First-principles data

| compound | symmetry | case | theory | remark | result | observed |
|---|---|---|---|---|---|---|
| ZrSiO4 | P2_1 | - | r²SCAN | - | mass per unit volume 5.052 g/cm³; avg. NN distance r_NN 1.784 angstrom; lattice parameter along the a axis 5.001 angstrom; cell parameter along the b axis 4.808 angstrom; c-axis length 5.053 angstrom; ∠(a, c) of the conventional cell 97.34 degrees | ZrSiO4 (zircon, I41/amd): density = 4.7 g/cm³ (298 K) |
| Fe-Pt-Ni compound Fe2PtNi9 | Cmmm | -1.6% strain applied along the [100] axis | PET-OMat-S (machine-learned potential) | - | volume 11.3 Å3/atom | - |
| tetragonal perovskite NbKO3 | - | -0.75% strain applied along the [110] axis | GGA-PBEsol | without LO-TO splitting | highest Γ-point phonon frequency 593 1/cm | unstrained NbKO3 (orthorhombic perovskite, Amm2): highest zone-centre phonon = 600 cm⁻¹ (ceramic, 300 K, Raman) |
| iron nickel germanide FeNi2Ge | P4/mmm | (001) in-plane biaxial strain of +1% | LDA (VWN) | not the ground state | total magnetic moment per atom 0.57 μB per atom | - |
| copper bismuth chloride CuBiCl4 | C2/m | - | PET-OMAD-S+D3(BJ) (machine-learned potential) | - | volume 23.1 Å3/atom | - |
| MoSSe | P3m1 | - | PET-OMat-S+D3(BJ) (machine-learned potential) | - | relative energy taking the P-6m2 atomic ordering with 35% unlike-species pairs as zero -0.524 meV atom⁻¹ | - |
| chromium tantalum telluride CrTaTe4 | P2/m | - | LAK | - | DOS within ~0.2 eV of E_F 0.233 states/eV per atom; spin polarization P close to the Fermi level -16.04 %; maximum site-projected spin moment 2.961 μB | - |
| fcc Co | - | - | GGA-PBEsol | - | elastic-constant Debye temperature T_D 540.2 K | Debye temperature = 410 K (cubic) |
| ruthenium nickel silicide RuNiSi2 | P4/mmm | - | GGA-PBE | - | heat of formation -0.44 eV atom⁻¹ | - |
| cesium indium iodide CsInI2 | P-3m1 | - | GGA-PBEsol | - | calculated band-gap energy 1.92 eV | - |
| SnSi4C5 | Imm2 | - | GFN1-xTB (tight binding) | doubtful | harmonic mean of the directional hole effective masses 0.837 m_e | - |
| GaInPSb | R3m | - | GGA-PBE | - | bulk modulus 51 GPa | - |
| scandium ruthenium iron oxide ScRuFe2O6 | R3 | - | GGA-PBE | - | total magnetic moment per atom 0.10 μB per atom | - |
| MoZr5N6 | P-6m2 | - | PET-OMAD-S (machine-learned potential) | without LO-TO splitting | highest Γ-point phonon frequency 624 1/cm | - |
| Hf2TaS5Se | Cm | +3% biaxial strain in the (001) plane | PBE+D3(BJ) | - | volume 21.9 Å3/atom | - |
| silver aluminum gallium selenide Ag2AlGaSe4 | I-4 | - | r²SCAN | - | harmonic mean of the directional hole effective masses 0.382 m_e | - |